Simulation summary

r2SCAN meta-GGA predicts that K3TeF in Pm-3m, no. 221 has an average volume per atom of 29 Å3/atom.
r2SCAN meta-GGA predicts that AlZnNd3O7 in P63, no. 173 has an average volume per atom of 13 Å3/atom.
r2SCAN+rVV10 predicts that Ba7Hf4O17 in P21/c, no. 14 has an average volume per atom of 16 Å3/atom.
r2SCAN+rVV10 gives Sn2ZnMgAs4 in I-4, no. 82 an average volume per atom of 26 Å3/atom.
r2SCAN meta-GGA gives ZrUC2 in Fd-3m, no. 227 an average volume per atom of 14 Å3/atom.
r2SCAN meta-GGA predicts that Al3MoHf2 in P63/mmc, no. 194 has an average volume per atom of 18 Å3/atom.
DFT (PBEsol) gives HfNb4C3NH in Cm, no. 8 an average volume per atom of 11 Å3/atom.
r2SCAN+rVV10 predicts that Ta3Zn4Sr8SbO20F4 in P1, no. 1 has an average volume per atom of 13 Å3/atom.
r2SCAN meta-GGA predicts that Pt5Zn3 in Cmmm has an average volume per atom of 15 Å3/atom.
r2SCAN meta-GGA gives Ir3Si2 in P-3m1, no. 164 an average volume per atom of 14 Å3/atom.
r2SCAN meta-GGA predicts that Cd2Mg3S5 in I-4m2, no. 119 has an average volume per atom of 24 Å3/atom.
HSE06 hybrid DFT predicts that La4TiO4Se4 in C2/m has an average volume per atom of 22 Å3/atom.
r2SCAN meta-GGA gives SrCu2Ga2 in I4/mmm an average volume per atom of 19 Å3/atom.
r2SCAN meta-GGA gives K2Na2Nd4Nb2O13 in C2/c an average volume per atom of 15 Å3/atom. As measured, it has a volume of 15.31 Å³/atom (294 K, diffraction).
HSE06 hybrid DFT gives Sc2SrO4 in Pnma, no. 62 an average volume per atom of 12 Å3/atom.
r2SCAN meta-GGA predicts that delta-Gd2Si2O7 in Pnma, no. 62 has an average volume per atom of 13 Å3/atom. In experiments on Gd2Si2O7 (P-1), the volume is 12.29 Å³/atom (diffraction).